[r²SCAN] Ca₃CdO₈ (space group R-3): G = 26 GPa, modulus of elasticity in tension = 73 GPa
[HSE06] FeCuLa₂O₆ (space group R-3): calculated minimum direct band gap = 1.92 eV, mass per unit volume = 7.00 g/cc, decomposition energy ΔEd (compound minus competing phases) = 27 meV/atom
[r²SCAN] orthorhombic SnTi₃: magnetization M = 0.0 Bohr magnetons per atom
[r2SCAN+rVV10] Zr₂InSe₄ (space group P2/m): ΔEf = -1.3 eV per atom
[r2SCAN+D4] Li2Ag4Te3 (space group P-3m1): magnetization M = 0.0 Bohr magnetons per atom
[r²SCAN] Gd3O3N (space group R3m), temperature: 300 (remark: without scattering by spins): maximum directional lattice thermal conductivity at room temperature from the Boltzmann transport equation with r2SCAN = 5.71 W/mK, r2SCAN-BTE orientationally averaged lattice thermal conductivity at room temperature in the isotopically pure limit = 5.17 W/mK, κph,a (300 K, r2SCAN BTE) = 5.71 W/mK, lattice thermal conductivity along the b axis at room temperature (BTE, r2SCAN) = 5.71 W/mK, lattice thermal conductivity along the c axis at room temperature (BTE, r2SCAN) = 4.02 W/mK
[r2SCAN+rVV10] Nb₃PaO₁₀ (space group P6/mmm): magnetization M = 0.0 Bohr magnetons per atom
[G₀W₀@PBEsol] Sc3ZrN4 (space group Pm-3m), start: PBEsol: inelastic lifetime τ of 2 eV electrons from PBEsol-based G0W0 = 7.6 fs, electron IMFP at 2 eV from PBEsol-based G0W0 = 5.9 nm, G0W0/PBEsol hot-hole lifetime at 2 eV = 29.5 fs, hole inelastic mean free path at 2 eV (G0W0 on top of PBEsol) = 13.3 nm, electron IMFP at 5 eV from PBEsol-based G0W0 = 1.6 nm
[r²SCAN] CoCa₂H₆ (space group Fm-3m): mass per unit volume = 2.84 g/cc, decomposition energy ΔEd (compound minus competing phases) = -27 meV/atom, cohesive energy Ec = 3.12 eV per atom, D(EF) = 0.11 per eV per atom
[r2SCAN+rVV10] TlSn2Br5 (space group P21/c), (101) surface (remark: perhaps lowered by a distortion): surface energy = 0.3 J m⁻²
[r2SCAN+U] TiCu₂Na₄GeO₈ (space group P-1): B0 = 116 GPa
[r2SCAN+rVV10] ZnKP (space group P6₃/mmc): ΔEf = -0.6 eV per atom
[r²SCAN] Ta2CN (space group P4/mmm): net transport spin polarization along the majority-spin direction = 0.00 %, lowest intraband plasma frequency over all polarization directions = 9.22 eV, intraband plasma frequency maximised over crystal directions = 9.47 eV, ρ0λ = 5.7 10⁻¹⁶ Ω m², (ρλ)_min (best transport axis) = 5.7 10⁻¹⁶ Ω m², ρλ along the worst axis = 5.7 10⁻¹⁶ Ω m²
[r²SCAN] Hf2ZrN4 (space group R-3m), (0001) surface: surface energy = 0.9 J m⁻²
[r²SCAN] NiCu4Al5 (space group C2/m), (40-1) surface, no spin: electron work function = 4.5 eV
[r2SCAN+rVV10] Ca₄SbBr₅ (space group Cmmm): B0 = 30 GPa
[HSE06] Al₂MgTe₄ (space group R-3m): calculated minimum direct band gap = 1.46 eV
[Boltzmann equation in PET-MAD, on a structure that the potential relaxed and DFT didn't] SnO₂ (space group P2/m), temperature: 300: relative weight of the Wigner coherence term in κ_lat at room temperature (BTE with an ML interatomic potential) = 2.86 %, 4ph share of the total scattering rate of heat-carrying phonons at room temperature (phonon BTE with an ML potential) = 4.4 %, MFP below which phonons contribute 50% of κ_lat at room temperature (ML potential, BTE) = 43.6 nm, lattice thermal conductivity along the a axis at room temperature from the Boltzmann transport equation with a machine learning interatomic potential = 12.83 W/mK, b-axis lattice thermal conductivity at room temperature (machine-learned interatomic potential, phonon BTE) = 34.01 W/mK, phonon thermal conductivity along the c axis at room temperature from the BTE with an ML potential = 12.99 W/mK [expt.: SnO2 (P42/mnm): thermal conductivity 98 W/(m K) (along c, 300 K); SnO2 (rutile, P42/mnm): thermal conductivity 55 W/(m K) (in the basal plane)]
[strained cells' stresses (r2SCAN)] olivine-type Mg₂GeSe₄: P-wave modulus M as provided to AMSET = 83 GPa
[r²SCAN] Lu₂SrO₄ (space group Cmcm), (1 1 0) slab: surface energy = 1.3 J m⁻²
[HSE06] zinc-blende Sn₀.₅Si₀.₅, temperature: 300: phonon thermal conductivity in the direction of highest conductivity at room temperature from HSE06 Boltzmann transport calculations = 88.12 W/mK, mean phonon thermal conductivity κph at room temperature for isotopically pure material (Boltzmann transport, HSE06) = 116.07 W/mK, Γ_4ph/Γ_total of heat-carrying modes (300 K, BTE, HSE06) = 16.2 %, phonon mean free path at which the normalized cumulative κL reaches 0.5 (BTE with HSE06, T = 300 K) = 806.2 nm, a-axis lattice thermal conductivity at room temperature (BTE, HSE06) = 88.12 W/mK, HSE06 phonon thermal conductivity in the b direction at room temperature from Boltzmann transport theory = 88.12 W/mK
[r²SCAN] Mn₄CsO₈ (space group Cm): magnetization M = 0.1 Bohr magnetons per atom
[r²SCAN] AlIr2O6 (space group Pnnm): G = 117 GPa, modulus of elasticity in tension = 306 GPa
[r2SCAN+D4] GeSiTe3 (space group P-31m): magnetization M = 0.0 Bohr magnetons per atom
[Boltzmann equation in r2SCAN+rVV10] VAlO₄ (space group R-3), temperature: 300: average lattice thermal conductivity at room temperature from the Boltzmann transport equation with r2SCAN = 10.65 W/mK, lattice thermal conductivity along the least conductive direction at room temperature (dispersion-corrected r2SCAN) = 3.51 W/mK, highest-to-lowest directional ratio of lattice thermal conductivity κl at room temperature obtained by solving the BTE with r2SCAN force constants = 4.05, mean phonon Γ/ω (r2SCAN+vdW, 300 K) = 1.1 %, r2SCAN BTE coherent share of κ_lat at room temperature = 2.72 %
[r²SCAN] NaCaTiTaO6 (space group P-1): calculated minimum direct band gap = 2.92 eV
[r²SCAN] ordered Cs₀.₅Na₀.₅VO₃ (space group C2/c), (1 3 0) slab: surface energy = 0.3 J m⁻²
[PBEsol, for the best-conducting or the mean polarisation] Sc₈N₇ (space group Fm-3m), wavelength: 555, thickness: 200 (remark: above a zero of ε1 at 1.14 eV that is too damped to count): lowest plasmon energy for the most conductive or the average polarisation = 12.88 eV
[r²SCAN] Li5CaLaTe2 (space group P4/nmm): minimum plasma frequency over polarization directions = 1.13 eV, Ep,mid/Ep,max of the three principal plasma energies = 1, solar absorptance αs (flat surface) = 44 %, daylight transmittance at a film thickness of 10 nm = 75 %, plasmonic quality factor −ε1/ε2 at 800 nm = 1.18, reflectance at 800 nm = 73 %
[HSE06] CsRbAgIn3Te6 (space group C2/c): calculated E_gap = 1.9 eV
[DD-r2SCANH with spin-orbit coupling] Mg₃As₂ (space group Fdd2): smallest vertical gap relative to the band gap Eg, both from DD-r2SCANH = 0.00 eV
[Boltzmann equation in PET-MAD, on a structure that the potential relaxed and DFT didn't] HgZnSnTe2Se2 (space group P-421m), temperature: 300: relative weight of the Wigner coherence term in κ_lat at room temperature (BTE with an ML interatomic potential) = 5.87 %, 4ph share of the total scattering rate of heat-carrying phonons at room temperature (phonon BTE with an ML potential) = 13.8 %, MFP below which phonons contribute 50% of κ_lat at room temperature (ML potential, BTE) = 36.0 nm, lattice thermal conductivity along the a axis at room temperature from the Boltzmann transport equation with a machine learning interatomic potential = 1.32 W/mK, b-axis lattice thermal conductivity at room temperature (machine-learned interatomic potential, phonon BTE) = 1.32 W/mK, phonon thermal conductivity along the c axis at room temperature from the BTE with an ML potential = 1.08 W/mK